First-principles data

tetragonal TlNa2PS4 [#121] by DFT-LDA (remark: doubtful) => mh* (harmonic average over directions) 0.734 m_e
BaPbHf2O6 [Imm2] by DFT-LDA (remark: doubtful: it includes the strain energy of another functional's geometry) => formation enthalpy -3.32 eV atom⁻¹
Ti3Cu [Fm-3m], on the lattice of Ti3Ir by r2SCAN meta-GGA (remark: doubtful: the cells may be in different spin or electronic states, so their differences needn't come from the stated change) => net spin moment 1.08 μB/atom
triclinic LiYNa2I5Br [#1] by r2SCAN meta-GGA => frequency of the lowest Γ-point optical mode (negative values denote imaginary frequencies) 33.23 cm-1
rhombohedral CrCuSe2 [#160], at a pressure of 5 GPa by PBEsol+DMFT => maximum long-time d-shell magnetic moment in the paramagnetic phase 3.200 Bohr magnetons, largest unscreened (instantaneous) d-shell local moment 3.432 Bohr magnetons
tetragonal In2Sr3O5Se [#123] by SevenNet-0 (machine-learned potential) => incompressibility 71 GPa
hexagonal Al6Zn2Rh [#189] by GGA-PBEsol => c44 26.70 GPa, Poisson's ratio (Hill) 0.325, polycrystalline P-wave velocity 5.524 km s⁻¹, transverse sound velocity vt of the polycrystalline aggregate 2.815 km s⁻¹, Debye temperature ΘD from the average sound velocity 378.2 K
TaWMo2P4 [Amm2] by PBEsol+DMFT => maximum long-time d-shell magnetic moment in the paramagnetic phase 0.077 Bohr magnetons, largest unscreened (instantaneous) d-shell local moment 1.718 Bohr magnetons, mass enhancement m*/m 1.046
monoclinic CdSbO2F [#11], biaxial ε∥ = +0.5%, (100) plane by RS-DDH => calculated direct band gap 3.963 eV
monoclinic BiCd2MgClI2 [#6] by r2SCAN meta-GGA => average electron effective mass 0.15 m_e
orthorhombic ZnPt2CaSr [#44] by AM05 => formation enthalpy -0.73 eV atom⁻¹
tetragonal ZnAu2Sc3 [#123] by AM05 => D(E) averaged from about 0.2 eV below to about 0.2 eV above EF 0.795 states/eV per atom
tetragonal Cu2Ni4IrCo [#139] by GGA-PBEsol => formation enthalpy 0.02 eV atom⁻¹
tetragonal NiMoTa2 [#123] by HSE06 hybrid DFT => incompressibility 230 GPa
rhombohedral Pb5Se4Te [#166], at a pressure of 4 GPa by GGA-PBEsol => frequency of the lowest Γ-point optical mode (negative values denote imaginary frequencies) 38.49 cm-1
tetragonal In4N2PAs [#82], biaxial ε∥ = +3%, (001) plane by PET-OMAD-S (machine-learned potential) => elastic strain energy 10.13 meV atom⁻¹, mean in-plane stress (negative in compression) 2.622 GPa
Co3NiAl8 [Pm-3m] by HSE06 hybrid DFT => incompressibility 125 GPa
cubic GaY3N [#221], +1.6% uniaxial deformation along [001] by GGA-PBEsol => D(E) averaged from about 0.2 eV below to about 0.2 eV above EF 0.361 states/eV per atom, Drude plasma energy ħω_p averaged over directions 3.221 eV, free-carrier plasma energy in the ab plane 3.198 eV, intraband plasma energy for polarisation parallel to the c axis 3.267 eV, (ρλ)_avg over directions 22.56 10⁻¹⁶ Ω m², basal-plane resistivity scaling figure of merit (ρ0λ) 22.93 10⁻¹⁶ Ω m²
cubic TiCu3LiTe4 [#215] by PET-MAD-S 1.6 (machine-learned potential) => G_VRH 12.63 GPa, VRH-averaged elastic modulus E 34.19 GPa, c11 59.54 GPa, c12 28.57 GPa, c44 11.02 GPa, Poisson's ratio (Hill) 0.353
CaPtPb2O6 [Cmmm], at 2.5 GPa by PET-OMat-S (machine-learned potential) (remark: without LO-TO splitting) => highest optical phonon frequency at Γ 594 cm-1
orthorhombic Zr3Li [#59] by r2SCAN meta-GGA (remark: doubtful) => ρ(300 K) 143.1 μΩ cm
Ca2HfVSb4 [P2/m], on the lattice of Ca2HfZrSb4 by GGA-PBEsol => frequency of the lowest Γ-point optical mode (negative values denote imaginary frequencies) 46.14 cm-1
rhombohedral SnAuCu [#166] by r2SCAN+SOC => formation enthalpy 0.01 eV atom⁻¹
rutile (TiO2) by HSE06 hybrid DFT => atomic volume 10.3 Å^3/atom [observed: volume 10.41 Å³/atom (diffraction)]